Simulation summary

| crystal | symmetry | system | experiment | functional | remark | result |
|---|---|---|---|---|---|---|
| tetragonal sodium metaaluminate | I-42d, no. 122 | - | - | r2SCAN meta-GGA | - | calculated E<sub>g</sub>^dir 5.03 eV |
| orthorhombic Al1 As2 K2 Na1 | Ibam, no. 72 | - | - | r2SCAN meta-GGA | - | ε<sub>elec</sub> from r2SCAN 5.75 |
| MgCuAs | P4/nmm | - | - | HSEsol | - | total magnetic moment per atom 0.0 μB/atom |
| orthorhombic Cs1 F2 Mn1 | Cmcm, no. 63 | - | - | r²SCAN+U | - | atomic volume 22 Å³ per atom |
| tetragonal Ca2 Cl7 Cs3 | I4/mmm, no. 139 | - | - | r2SCAN meta-GGA | - | calculated band gap E<sub>g</sub> 5.9 eV |
| cubic Mg1 Ni1 O2 | Fd-3m, no. 227 | - | - | r2SCAN meta-GGA | - | largest site-resolved magnetic moment 1.65 Bohr magnetons; net magnetization 0.64 T; ferromagnetic stabilization energy relative to the lowest competing magnetic order 3 meV per magnetic atom |
| tetragonal Cd1 F10 Hg4 Pb2 | I4/mmm, no. 139 | - | - | r2SCAN meta-GGA | - | formation energy per atom -2.0 eV atom⁻¹ |
| cinnabar HgTe | P3121 | - | HgTe (F-43m): volume 33.85 Å³/atom (diffraction) | r²SCAN+rVV10 | - | atomic volume 31 Å³ per atom |
| cubic lead nickel tungstate | Fm-3m, no. 225 | - | - | r²SCAN+U | - | calculated E<sub>g</sub>^dir 3.33 eV |
| ThP2S6 | P42/m | - | - | r²SCAN+rVV10 | - | B<sub>0</sub> 24 GPa |
| orthorhombic C1 Fe2 Si1 U1 | Cmcm, no. 63 | - | - | r2SCAN meta-GGA | - | atomic volume 14 Å³ per atom |
| trigonal Cd3 O5 Ti1 | P3m1, no. 156 | - | - | HSE06 hybrid DFT | - | atomic volume 13 Å³ per atom |
| rhombohedral Li3 N3 Re1 Sr1 | R-3, no. 148 | - | - | HSE06 hybrid DFT | - | calculated band gap E<sub>g</sub> 1.8 eV |
| triclinic Cr3 O16 V5 | P1, no. 1 | - | - | r²SCAN+U | - | largest site-resolved magnetic moment 2.37 Bohr magnetons; net magnetization 0.53 T; ferromagnetic stabilization energy relative to the lowest competing magnetic order 4 meV per magnetic atom |
| monoclinic sodium hexafluorocobaltate(III) | P2<sub>1</sub>/c, no. 14 | - | - | r²SCAN+U | the magnetic order is undecided | total magnetic moment per atom 0.0 μB/atom |
| monoclinic ordered K<sub>0.5</sub>Li<sub>0.5</sub>AlS<sub>2</sub> | P2<sub>1</sub>, no. 4 | - | - | r²SCAN+rVV10 | - | D<sub>calc</sub> 2.07 g/cc; signed distance to the hull of all other phases (positive above) 87 meV atom⁻¹; E<sub>coh</sub> 4.21 eV atom⁻¹ |
| CsCd4S4Br | P3m1 | - | - | r2SCAN meta-GGA | - | D<sub>calc</sub> 4.63 g/cc; signed distance to the hull of all other phases (positive above) 77 meV atom⁻¹; E<sub>coh</sub> 2.78 eV atom⁻¹ |
| LiCu3I4 | P-43m | - | - | r²SCAN with spin-orbit coupling | - | spin-orbit split-off energy Δ<sub>SO</sub> (r2SCAN) 0.419 eV; VB-edge spin splitting Δ<sub>v</sub> from r2SCAN 3 meV; CBM spin splitting (r2SCAN) 0.000 meV; Rashba coupling strength α<sub>R</sub> at the bottom of the conduction band in r2SCAN 0.00 eV Å; ΔE<sub>valley</sub> (VBM, r2SCAN) 0.000 meV |
| monoclinic Co1 Pd2 Te4 | C2/m, no. 12 | double counting: fixed, kelvin: 600 | - | PBEsol+DMFT at 600 K with a fixed double counting | - | magnetic-ion contribution to the states at the poorer edge of the DMFT gap (0 if there is no gap or a wide band sets it) 0.0 % |
| monoclinic Ge1 Rb2 Se3 | C2/m, no. 12 | - | - | HSEsol | - | calculated E<sub>g</sub>^dir 2.55 eV; D<sub>calc</sub> 3.92 g/cc; signed distance to the hull of all other phases (positive above) -21 meV atom⁻¹ |
| tetragonal Ba6 Ni2 O9 | I4/m, no. 87 | - | - | r²SCAN+U | - | calculated band gap E<sub>g</sub> 1.9 eV |
| cubic Cr3 Li2 O8 Ru1 | P4<sub>3</sub>32, no. 212 | - | - | r²SCAN+U | - | formation energy per atom -2.1 eV atom⁻¹ |
| orthorhombic ordered GeSe<sub>0.5</sub>S<sub>0.5</sub> | Pmc2<sub>1</sub>, no. 26 | - | GeSe0.5S0.5 (alloy, Pnma): band gap 1.38 eV (polarised absorption and photoreflectance) | r²SCAN+rVV10 | - | calculated band gap E<sub>g</sub> 0.2 eV |
| orthorhombic Fe2 Li1 O6 Sb1 | Pmn2<sub>1</sub>, no. 31 | - | - | r²SCAN+U | - | largest site-resolved magnetic moment 3.95 Bohr magnetons; net magnetization 0.00 T; ferromagnetic stabilization energy relative to the lowest competing magnetic order -119 meV per magnetic atom |
| cubic Cs2 I6 Na1 Y1 | Fm-3m, no. 225 | - | Cs2 I6 Na1 Y1 (P21/c): optical gap 3.65 eV (powder, diffuse reflectance) | HSE06+D3 | - | calculated band gap E<sub>g</sub> 4.1 eV |
| TiMnSb2 | P-3m1 | - | - | r2SCAN meta-GGA | - | formation energy per atom -0.4 eV atom⁻¹ |
| tetragonal strontium copper tungstate | I4/m, no. 87 | - | - | GGA-PBE | - | total magnetic moment per atom 0.0 μB/atom |
| trigonal Ge1 Na1 O6 Re1 | P312, no. 149 | - | - | HSE06 hybrid DFT | - | calculated E<sub>g</sub>^dir 3.12 eV |
| tetragonal Au1 I4 Na5 | I4/mmm, no. 139 | - | - | r2SCAN meta-GGA | - | formation energy per atom -1.2 eV atom⁻¹ |
| Na2Fe2TeSe3 | C2 | - | - | r2SCAN meta-GGA | - | D<sub>calc</sub> 3.87 g/cc; signed distance to the hull of all other phases (positive above) 54 meV atom⁻¹; E<sub>coh</sub> 3.36 eV atom⁻¹ |
| rhombohedral Cu1 Ge3 Li2 Y3 | R3m, no. 160 | - | - | r2SCAN meta-GGA | - | G 53.2 GPa; modulus of elasticity in tension 129 GPa |
| monoclinic beryllium tetrafluoroborate | C2, no. 5 | - | - | HSE06 hybrid DFT | - | calculated E<sub>g</sub>^dir 10.58 eV |